Simulation summary

Compound, Space group, Case, Functional, Remark, Result, experimental value
ordered Ge₂.₅Si₀.₅N₄, "R-3m, #166", -, GGA-PBEsol, -, lattice constant a 5.767 Å; lattice constant c 14.10 Å; density 6.174 g/cm³; mean distance to the nearest neighbour 1.907 Å; shortest distance from Ge to its first shell of neighbours 1.873 Å; longest distance from Ge to its first shell of neighbours 1.992 Å, -
ZrTa7Si8, Pmmm, -, GGA-PBEsol, -, density 10.48 g/cm³; mean distance to the nearest neighbour 2.586 Å; lattice constant a 4.645 Å; lattice constant b 7.185 Å; lattice constant c 7.514 Å; mean distance from the Ta site to its 12 nearest neighbours 2.838 Å, -
MoP, P-6m2, -0.8% biaxial strain in the (0001) plane, PET-MAD-S 1.6 (machine-learned potential), without LO-TO splitting, highest zone-center phonon frequency 371 cm⁻¹, "unstrained MoP (P-6m2): highest zone-centre phonon 409 cm⁻¹ (single crystal, Raman at room temperature)"
Br₂Fe₂O₅Sr₃, "I4/mmm, #139", under biaxial strain of +0.5% in the (001) plane, PBE+D3(BJ), not the ground state, "density of states within about 0.4 eV of the Fermi level 0.329 states/eV per atom; spin polarisation near the Fermi level -24.70 %; largest spin moment on one atom 3.024 μB; energy relative to the unstrained cell 0.443 meV/atom; mean in-plane stress, positive in tension 0.853 GPa", "unstrained Br2Fe2O5Sr3 (I4/mmm): ordered moment 4.08 μB (for Fe, 4 K, neutron powder diffraction)"
NV, "P-62m, #189", -, LDA, -, density of states within about 0.2 eV of the Fermi level 0.282 states/eV per atom, -
CSiSnZr, "R3m, #160", -, rev-vdW-DF2, -, density 5.907 g/cm³; mean distance to the nearest neighbour 2.225 Å; lattice constant a 3.152 Å; lattice constant c 24.50 Å; mean distance from the Zr site to its 7 nearest neighbours 3.076 Å, -
MoN₇Nb₆, "R-3m, #166", -, PET-OMat-S (machine-learned potential), -, elastic constant C44 144.8 GPa; Poisson's ratio (Hill average) 0.398; longitudinal speed of sound in a polycrystal 6.486 km/s; transverse speed of sound in a polycrystal 2.667 km/s; elastic Debye temperature 404.9 K, -
AgCu2Sb, F-43m, -, PET-MAD-S 1.6 (machine-learned potential), -, lowest optical phonon at the zone centre (negative if imaginary) 44.45 cm⁻¹, -
InMg₂Mn, "Fm-3m, #225", -, GGA-PBEsol, -, theoretical band gap 0.00 eV, -
rutile HfO₂, -, -, SCAN, doubtful: it includes the strain energy of another functional's geometry, formation energy -3.88 eV per atom, "HfO2 (P21/c): formation enthalpy -1145 kJ/mol (298 K, Barin thermochemical tables)"
zinc-blende Si₀.₅Ge₀.₅, -, under biaxial strain of -0.75% in the (001) plane, GGA-PBE, -, theoretical smallest direct gap 1.648 eV, -
Al₂N₆Sc₃Y, "Cm, #8", "ε_[001] = -0.5%, uniaxial", GGA-PBE, -, longest distance from Sc to its first shell of neighbours 2.386 Å; mean transverse strain 0.084 %, -